Computed values

MACE-MPA-0 (machine-learned potential) predicts that tetragonal Pb2HfTaO6 [P4/mmm, #123] has a shear modulus (Hill average) of 64.65 GPa, a Young's modulus (Hill average) of 171.9 GPa, an elastic constant C11 of 299.0 GPa, an elastic constant C12 of 99.47 GPa, an elastic constant C13 of 104.5 GPa and an elastic constant C33 of 294.6 GPa. PET-OMat-S (machine-learned potential) predicts that orthorhombic NbRu2IrO8 [Cmm2, #35] has a shear modulus (Hill average) of 88.16 GPa and a Young's modulus (Hill average) of 235.4 GPa. MACE-MPA-0 (machine-learned potential) predicts that trigonal MnFeCo [P3m1, #156] has a shear modulus (Hill average) of 80.25 GPa, a Young's modulus (Hill average) of 198.1 GPa, an elastic constant C11 of 250.5 GPa, an elastic constant C12 of 59.62 GPa, an elastic constant C13 of 42.63 GPa and an elastic constant C33 of 332.6 GPa. PET-OMat-S (machine-learned potential) predicts that tetragonal FeNiCdPb [P4mm, #99] has a shear modulus (Hill average) of 10.97 GPa, a Young's modulus (Hill average) of 31.36 GPa, an elastic constant C11 of 89.43 GPa, an elastic constant C12 of 74.70 GPa, an elastic constant C13 of 66.82 GPa and an elastic constant C33 of 80.32 GPa. PET-MAD-S 1.6 (machine-learned potential) gives Pb2CGe [Cm] a shear modulus (Hill average) of 14.70 GPa and a Young's modulus (Hill average) of 40.05 GPa. PET-OMat-S (machine-learned potential) predicts that monoclinic Mn3NiSb3As5 [Pm, #6] (remark: not the ground state) has a shear modulus (Hill average) of 57.78 GPa and a Young's modulus (Hill average) of 148.9 GPa. r2SCAN gives cubic YAlO3 [Pm-3m, #221] (at the lattice parameters of LaAlO3) a shear modulus (Hill average) of 119.9 GPa, a Young's modulus (Hill average) of 285.7 GPa, an elastic constant C11 of 285.7 GPa, an elastic constant C12 of 88.55 GPa and an elastic constant C44 of 136.7 GPa. SevenNet-l3i5 (machine-learned potential) gives monoclinic InCu7O4 [P2/m, #10] a shear modulus (Hill average) of 9.32 GPa and a Young's modulus (Hill average) of 26.68 GPa. PET-MAD-S 1.6 (machine-learned potential) gives orthorhombic PtPdSi [Amm2, #38] a shear modulus (Hill average) of 39.78 GPa and a Young's modulus (Hill average) of 111.4 GPa. PET-OMat-S (machine-learned potential) gives orthorhombic Mn3Co2Ni [Cmmm, #65] a shear modulus (Hill average) of 80.83 GPa and a Young's modulus (Hill average) of 207.7 GPa. SevenNet-l3i5 (machine-learned potential) predicts that BaPbZr2O6 [Pmm2] has a shear modulus (Hill average) of 62.07 GPa, a Young's modulus (Hill average) of 159.8 GPa, a Poisson's ratio (Hill average) of 0.287, a longitudinal speed of sound in a polycrystal of 5.554 km/s, a transverse speed of sound in a polycrystal of 3.037 km/s and an elastic Debye temperature of 405.5 K. SevenNet-l3i5 (machine-learned potential) gives Pd3GaBiS2 [R-3m] a shear modulus (Hill average) of 16.85 GPa, a Young's modulus (Hill average) of 45.19 GPa, an elastic constant C11 of 70.46 GPa, an elastic constant C12 of 40.90 GPa, an elastic constant C13 of 38.43 GPa and an elastic constant C33 of 54.71 GPa. PET-MAD-S 1.6 (machine-learned potential) predicts that monoclinic ZrTa2Nb3N6 [Cm, #8] has a shear modulus (Hill average) of 180.1 GPa and a Young's modulus (Hill average) of 433.2 GPa. PET-OMat-S (machine-learned potential) predicts that rhombohedral ordered CdS0.2Se0.8 [R3m, #160] has a shear modulus (Hill average) of 15.56 GPa, a Young's modulus (Hill average) of 41.93 GPa, an elastic constant C11 of 70.82 GPa, an elastic constant C12 of 34.88 GPa, an elastic constant C13 of 30.84 GPa and an elastic constant C33 of 76.65 GPa. PET-OMAD-S (machine-learned potential) gives tetragonal ordered Ta0.5Nb0.5Ru3 [P4/mmm, #123] a shear modulus (Hill average) of 121.7 GPa, a Young's modulus (Hill average) of 318.8 GPa, an elastic constant C11 of 386.5 GPa, an elastic constant C12 of 226.1 GPa, an elastic constant C13 of 226.5 GPa and an elastic constant C33 of 384.6 GPa. PET-OMat-S (machine-learned potential) gives monoclinic VNbC [P2/m, #10] a shear modulus (Hill average) of 94.51 GPa and a Young's modulus (Hill average) of 245.8 GPa. MACE-MPA-0 (machine-learned potential) predicts that CdPbSe2 [R-3m] has a shear modulus (Hill average) of 19.51 GPa, a Young's modulus (Hill average) of 51.71 GPa, an elastic constant C11 of 74.41 GPa, an elastic constant C12 of 38.59 GPa, an elastic constant C13 of 36.46 GPa and an elastic constant C33 of 72.59 GPa. PET-MAD-S 1.6 (machine-learned potential) predicts that CuAu-type CuInSe2 (under 2 GPa pressure) has a shear modulus (Hill average) of 20.34 GPa, a Young's modulus (Hill average) of 55.50 GPa, an elastic constant C11 of 105.5 GPa, an elastic constant C12 of 40.72 GPa, an elastic constant C13 of 60.22 GPa and an elastic constant C33 of 81.92 GPa. Measurements on CuInSe2 (I-42d) at ambient pressure find a shear modulus of 21.81 GPa (polycrystal, 295 K, from pulse-echo speeds of sound) and a Young's modulus of 58.94 GPa (polycrystal, 295 K, from pulse-echo speeds of sound). MEAM (force field) gives orthorhombic Mn2FeNi9 [Cmmm, #65] a shear modulus (Hill average) of 76.40 GPa and a Young's modulus (Hill average) of 200.7 GPa. r2SCAN gives NaCl-type SnSe a shear modulus (Hill average) of 32.29 GPa, a Young's modulus (Hill average) of 80.79 GPa, an elastic constant C11 of 137.5 GPa, an elastic constant C12 of 12.28 GPa, an elastic constant C44 of 20.03 GPa and a Poisson's ratio (Hill average) of 0.251. In the lab, SnSe (Pnma) shows a shear modulus of 9.7 GPa (ultrasonic pulse echo) and a Young's modulus of 26.4 GPa (ultrasonic pulse echo). In the lab, SnSe (α, Pnma) shows a Poisson's ratio of 0.22. MACE-MPA-0 (machine-learned potential) predicts that cubic PbHfO3 [Pm-3m, #221] (at the lattice parameters of PbTiO3) has a shear modulus (Hill average) of 110.9 GPa, a Young's modulus (Hill average) of 294.4 GPa, an elastic constant C11 of 543.4 GPa, an elastic constant C12 of 155.5 GPa, an elastic constant C44 of 74.88 GPa and a Poisson's ratio (Hill average) of 0.328. r2SCAN predicts that MoWO6 [P4/mmm] has a shear modulus (Hill average) of 130.4 GPa, a Young's modulus (Hill average) of 331.9 GPa, an elastic constant C11 of 411.6 GPa, an elastic constant C12 of 267.4 GPa and an elastic constant C13 of 50.13 GPa. PET-OMat-S (machine-learned potential) gives tetragonal ordered In0.5Ga0.5P [P-4m2, #115] (at the lattice parameters of InGaAs2) a shear modulus (Hill average) of 33.13 GPa, a Young's modulus (Hill average) of 74.65 GPa, an elastic constant C11 of 81.19 GPa, an elastic constant C12 of 1.70 GPa, an elastic constant C13 of 16.31 GPa and an elastic constant C33 of 68.80 GPa. PET-OMAD-S (machine-learned potential) predicts that tetragonal ordered HfGeSe0.5S0.5 [P4mm, #99] has a shear modulus (Hill average) of 70.98 GPa, a Young's modulus (Hill average) of 178.5 GPa, an elastic constant C11 of 199.9 GPa, an elastic constant C12 of 96.62 GPa, an elastic constant C13 of 74.14 GPa and an elastic constant C33 of 212.5 GPa. GFN1-xTB (tight binding) predicts that GaP [R-3m] has a shear modulus (Hill average) of 33.53 GPa, a Young's modulus (Hill average) of 84.53 GPa, an energy relative to the zinc blende structure of 151.1 meV/atom, a Poisson's ratio (Hill average) of 0.261, a Vickers hardness (empirical estimate) of 5.063 GPa and a longitudinal speed of sound in a polycrystal of 5.402 km/s. In experiments on GaP (F-43m), the shear modulus is 56.5 GPa, the Young's modulus is 139 GPa (polycrystal, 298 K), the nanoindentation hardness is 10.9 GPa (load 0.01 N) and the longitudinal speed of sound is 6.32 km/s (298 K). In experiments on GaP (zincblende, F-43m), the Poisson's ratio is 0.307. SevenNet-0 (machine-learned potential) predicts that orthorhombic GePbCSn [Pmm2, #25] (remark: doubtful: it relaxed to a cell whose proportions differ from the given one's by over 8%) has a shear modulus (Hill average) of 14.57 GPa, a Young's modulus (Hill average) of 40.22 GPa, a Poisson's ratio (Hill average) of 0.381, a longitudinal speed of sound in a polycrystal of 3.273 km/s, a transverse speed of sound in a polycrystal of 1.438 km/s and an elastic Debye temperature of 167.1 K. PET-MAD-S 1.6 (machine-learned potential) gives CsCl-type MgPd [Pm-3m, #221] a shear modulus (Hill average) of 30.72 GPa, a Young's modulus (Hill average) of 82.91 GPa, an elastic constant C11 of 106.3 GPa, an elastic constant C12 of 84.67 GPa, an elastic constant C44 of 59.67 GPa and a Poisson's ratio (Hill average) of 0.350. PBE+D3(BJ) gives hexagonal ordered In0.5Ga0.5Se [P-6m2, #187] a shear modulus (Hill average) of 16.67 GPa, a Young's modulus (Hill average) of 41.97 GPa, an elastic constant C11 of 75.31 GPa, an elastic constant C12 of 21.97 GPa and an elastic constant C13 of 11.12 GPa. SevenNet-l3i5 (machine-learned potential) predicts that tetragonal LaZnSbSe [P4/nmm, #129] (remark: doubtful: it relaxed to a cell whose proportions differ from the given one's by over 8%) has a shear modulus (Hill average) of 10.61 GPa, a Young's modulus (Hill average) of 29.85 GPa, an elastic constant C11 of 66.41 GPa, an elastic constant C12 of 54.60 GPa, an elastic constant C13 of 45.08 GPa and an elastic constant C33 of 60.73 GPa. PBEsol predicts that zinc-blende Si0.5Ge0.5 has a shear modulus (Hill average) of 57.18 GPa, a Young's modulus (Hill average) of 138.8 GPa and an energy relative to the Cm structure of 5.04 meV/atom. PBE gives rhombohedral ordered Cd0.75Zn0.25S0.75Se0.25 [R3m, #160] a shear modulus (Hill average) of 19.81 GPa, a Young's modulus (Hill average) of 53.09 GPa, an elastic constant C11 of 85.96 GPa, an elastic constant C12 of 41.26 GPa and an elastic constant C13 of 37.35 GPa. EAM (force field) predicts that monoclinic Pt2AuAg [P2/m, #10] has a shear modulus (Hill average) of 46.78 GPa, a Young's modulus (Hill average) of 130.6 GPa, a Poisson's ratio (Hill average) of 0.396, a longitudinal speed of sound in a polycrystal of 3.826 km/s, a transverse speed of sound in a polycrystal of 1.589 km/s and an elastic Debye temperature of 214.3 K.